Calculated properties

Compound, Space group, System, Functional, Remark, Result, experiment
TlCrO2Cl2, Pmm2, "sheet, 1 layer", rVV10, -, magnetic moment per atom 0.50 μB/atom, -
Pt4SSe5Te2, P1, "neutral Pt-on-Te antisite (site 1 of 2), 24-atom cell, from the pure elements", PET-MAD-S 1.6 (machine-learned potential), doubtful: it includes the strain energy of another functional's geometry, formation energy E_f 1.73 eV, -
VMoMnFeAl, R3m, "neutral Mn vacancy, 35-atom cell", HSE12, -, average DOS within approximately ±0.4 eV of the Fermi level 0.381 states/eV per atom, -
Rb2KAt3, P-3m1, "(11-20) surface, 7.8 Å film", HSE06, -, CBM depth below vacuum 2.00 eV, -
(100) Sn6Fe4Mg surface, I-42m, 9.8 Å film, r²SCAN+rVV10, -, vacuum work function 4.36 eV, -
(100) Ni4Ta3 surface, I4/mmm, 7.8 Å film, r²SCAN+rVV10, -, vacuum work function 4.14 eV, -
L12 Rh3V, -, "niobium on the vanadium site (Nb_{V}), 1 in 8", MACE-MPA-0 (machine-learned potential), -, substitutional energy -0.53 eV, -
Al2Y4O, -, "(100) film, about 11 Å thick (on the ordered crystal's own axes)", PBEsol, -, average DOS within approximately ±0.2 eV of the Fermi level 0.828 states/eV per atom, -
(010) ordered Mg0.5Zn0.5O surface, Pmc2_1, 16.8 Å film, WC, doubtful: it includes the strain energy of another functional's geometry, γ_surf 1.30 J/m², -
V2MgO4, Imma, "sulfur on the oxygen site (S_{O}) (next to 2 Mg and 2 V), 1 in 16", AM05, -, average DOS within approximately ±0.4 eV of the Fermi level 0.488 states/eV per atom; spin polarization around the Fermi energy 92.71 %; net spin magnetization integrated over the cell 16 μ_B; largest local magnetic moment (spin contribution) 2.036 μ_B, -
ReMoSe4, Cm, -, MACE-MPA-0 (machine-learned potential), doubtful: it includes the strain energy of another functional's geometry, ΔEf -0.43 eV per atom, -
CuPt3Fe2, P4/mmm, -, SevenNet-0 (machine-learned potential), -, mean atomic volume 13.7 A^3/atom, -
AgAlS2 (silver thioaluminate), Pna2_1, "(100) face, 6.6 Å film", r²SCAN+D4, -, calculated bandgap 2.53 eV, "bulk AgAlS2 (I-42d): band gap 3.13 eV (single crystal, room-temperature gap)"
Cu2Sb2Se5, C2/m, "sheet, 1 layer", r²SCAN+D3(BJ), -, average DOS within approximately ±0.2 eV of the Fermi level 0.526 states/eV per atom, -
SnNb2Ti, P4_2/mmc, -, r²SCAN, "doubtful: the average over energy may be far from the value at the Fermi level itself, and can even change the other way", average DOS within approximately ±0.4 eV of the Fermi level 1.174 states/eV per atom, -
GeSi2, Pmna, -, AM05, "doubtful: the k-points may have missed a band edge, or a crossing of bands", calculated largest energy gap near the Fermi level 0.434 eV; calculated electronic gap between occupied and empty levels 0.434 eV, -